When tetragonal TaMo2WN2 (space group P4mm) is calculated with hybrid DFT (HSE06), the volume per atom is 12.0 Å³ per atom.
When orthorhombic PtH2Br2 (space group Cmmm) is calculated with HSE06+D3(BJ), the volume per atom is 17.3 Å³ per atom.
We ran SevenNet-0 (machine-learned potential) on hexagonal Zr3PtPd2Al3 (space group P-62m) and found that its volume per atom is 18.1 Å³ per atom.
When monoclinic SiO2 (space group P2_1) (4 GPa) is calculated with DFT (r2SCAN), the volume per atom is 12.9 Å³ per atom. In experiments on SiO2 (P3121) at ambient pressure, the volume is 12.56 Å³/atom (diffraction).
We ran DFT (PBEsol) on AlB2N3 (space group P63mc) (-1.5% biaxial strain in the (0001) plane) and found that its volume per atom is 7.2 Å³ per atom.
When tetragonal FeMo5Ge2 (space group P-4m2) is calculated with hybrid DFT (HSE06), the volume per atom is 14.6 Å³ per atom.
We ran DFT (PBEsol) on tetragonal LaLuScCd3 (space group I4/mmm) and found that its volume per atom is 24.2 Å³ per atom.
We ran SevenNet-l3i5 (machine-learned potential) on Ge4Se3Te (space group Cmmm) and found that its volume per atom is 23.9 Å³ per atom.